First-principles data

Q: What does PET-OMat-S (machine-learned potential) give for monoclinic HfTaNbWC4 (#8)?
A: The energy of formation is -0.52 eV/atom.

Task: estimate the r2SCAN result for a neutral O interstitial in cubic Li3Tl (#225) (32 atoms/cell).
Answer: largest shift of a host atom 0.584 Å

Q: What does r2SCAN+rVV10 give for the (010) surface of CaMgNi2In4 (Amm2) (8.4 Å film)?
A: The density of states within about 0.2 eV of the Fermi level is 0.552 states/eV per atom.

Q: What does PET-OMat-S (machine-learned potential) give for As-site Si (5-fold site) in tetragonal HfZrGe2As2 (#99) (1/8 substitution)?
A: The substitution energy is 1.31 eV.

Q: What does SevenNet-0 (machine-learned potential) give for a neutral native Al interstitial in monoclinic AlSbSe4 (#12) (supercell size: 36 atoms, reference: pure elements) (remark: doubtful: it includes the strain energy of another functional's geometry)?
A: The defect formation energy is -1.97 eV.

Task: estimate the r2SCAN+rVV10 result for TaWSe4 (Pmma).
Answer: theoretical band gap 0.00 eV

Task: estimate the HISS result for a neutral Rh vacancy in a sheet of RhPoBr (36-atom cell).
Answer: theoretical widest gap near the Fermi level 1.272 eV, theoretical gap between filled and empty levels 1.272 eV, net spin moment of the cell 1 μB and largest spin moment on one atom 0.395 μB

Task: estimate the AM05 result for Au-site Pt in L21 ZrAu2In (1/16 substitution).
Answer: density of states within about 0.4 eV of the Fermi level 0.328 states/eV per atom

Task: estimate the r2SCAN result for the (11-20) trigonal SrGeTeO6 surface (#149) (slab thickness = 10.2 Å).
Answer: electron affinity 4.77 eV

Task: estimate the r2SCAN result for a neutral native O interstitial in monoclinic Sr2ScTiO6 (#12) (30 atoms/cell) (remark: doubtful).
Answer: density of states within about 0.4 eV of the Fermi level 0.388 states/eV per atom and net spin moment of the cell 0.770 μB

Q: What does PBEsol give for a film, in (001) orientation, of CaIn2Ir4Ge4 (with a thickness of about 13 Å, orientation given in the ordered crystal's own axes)?
A: The density of states within about 0.2 eV of the Fermi level is 0.427 states/eV per atom.

Q: What does HSE06 give for the (100) tetragonal Be4CdTe5 surface (#119) (slab thickness = 6.1 Å)?
A: The theoretical smallest direct gap is 2.265 eV.

Q: What does MACE-MPA-0 (machine-learned potential) give for trigonal ScCuSe2 (#156)?
A: The volume is 21.4 Å³/atom.

Task: estimate the HSE06 result for P-site Au in wurtzite-derived Mg2PN3 (dopant: Au, 16.7%).
Answer: lattice constant a 9.837 Å, lattice constant b 5.616 Å, lattice constant c 4.862 Å, mean distance from the doped site to its 4 nearest neighbours 2.008 Å and change in volume per atom 4.574 %

Task: estimate the PET-OMat-S (machine-learned potential) result for the (110) monoclinic Fe2Pd8Sb surface (#12) (slab thickness = 7.6 Å).
Answer: surface energy 1.50 J/m2

Q: What does PBEsol give for hexagonal Sc3IrRh2Sn3 (#189) (remark: without LO-TO splitting)?
A: The top optical phonon is 240 cm-1.

Q: What does PBEsol give for a neutral C interstitial in triclinic BaPt2InSn (#2) (supercell size: 30 atoms, reference: pure elements)?
A: The defect formation energy is 2.22 eV.

Task: estimate the SevenNet-l3i5 (machine-learned potential) result for Se substituting for S (5-fold site) in SnGe3S2Te2 (Pm) (1 in 8).
Answer: substitution energy -0.07 eV

Task: estimate the SOGGA11-X result for Ge substituting for Te in BeTe (F-43m) (1 in 27).
Answer: theoretical widest gap near the Fermi level 1.748 eV, net spin moment of the cell 2 μB and largest spin moment on one atom 0.523 μB
Experimentally, undoped BeTe (zinc blende, F-43m) has a band gap of 2.8 eV (300 K, indirect, optical reflection).

Q: What does HSE06 give for Si-site Sb in orthorhombic TaIrSi (#62) (1/8 substitution)?
A: The density of states within about 0.4 eV of the Fermi level is 0.216 states/eV per atom.

Q: What does optB88-vdW give for the (010) monoclinic LaY5Bi6 surface (#12) (slab thickness = 13.4 Å)?
A: The work function is 4.02 eV.

Q: What does r2SCAN give for the (010) orthorhombic Y6PdCu5 surface (#65) (slab thickness = 7.3 Å)?
A: The surface energy is 1.22 J/m2.

Q: What does PBEsol give for trigonal Nb3Mn7FeIn (#156)?
A: The density of states within about 0.4 eV of the Fermi level is 1.234 states/eV per atom.

Task: estimate the r2SCAN result for a neutral Ni vacancy in tetragonal CeNiB4 (#139) (24 atoms/cell).
Answer: mean outward shift of the defect site's first shell of neighbours 0.036 Å and largest shift of a host atom 0.096 Å

Q: What does PET-MAD-S 1.6 (machine-learned potential) give for rhombohedral SrMg2Rh (#160)?
A: The elastic constant C44 is 14.79 GPa, the Poisson's ratio (Hill average) is 0.310, the longitudinal speed of sound in a polycrystal is 4.039 km/s, the transverse speed of sound in a polycrystal is 2.120 km/s and the elastic Debye temperature is 238.2 K.

Task: estimate the vdW-DF-cx result for tetragonal CsRbSn4Br10 (#97).
Answer: energy of formation -1.42 eV/atom

Q: What does PBEsol give for a film, in (110) orientation, of NbNi2Sn (thickness t ≈ 11 Å)?
A: The density of states within about 0.2 eV of the Fermi level is 0.582 states/eV per atom.

Q: What does PBEsol give for C substituting for Ge in GeS2 (I-42d) (1 in 10)?
A: The substitution energy is 2.72 eV.

Task: estimate the DD-RSH-CAM result for Mo-site Ag (site 1 of 2) in β-MgMoO4 (#12) (1/4 substitution).
Answer: theoretical widest gap near the Fermi level 4.296 eV, theoretical gap between filled and empty levels 4.296 eV, net spin moment of the cell 3 μB and largest spin moment on one atom 0.858 μB
Experimentally, undoped MgMoO4 (C2/m) has a band gap of 4.97 eV (single crystal, optical absorption edge).

Q: What does r2SCAN give for tetragonal YNi2Zn4 (#136)?
A: The lattice constant a is 7.189 Å, the lattice constant c is 4.050 Å, the density is 7.423 g/cm³, the mean distance to the nearest neighbour is 2.501 Å and the shortest distance between two atoms is 2.447 Å.

Q: What does PET-OMAD-S (machine-learned potential) give for orthorhombic Pd10Au2In3Bi (#47)?
A: The shear modulus (Hill average) is 54.96 GPa, the Young's modulus (Hill average) is 147.3 GPa, the highest zone-centre vibration of the computed cell is 192.8 cm⁻¹, the energy of mixing from Pd5AuIn2 and Pd5AuBi2 in the I4/mmm structure is -14.66 meV/atom, the Poisson's ratio (Hill average) is 0.340 and the longitudinal speed of sound in a polycrystal is 4.199 km/s.

Task: estimate the GW (G0W0@r2SCAN) result for the (110) half-Heusler TiNiGe surface (slab thickness = 9.9 Å) (remark: doubtful).
Answer: theoretical smallest direct gap 0.468 eV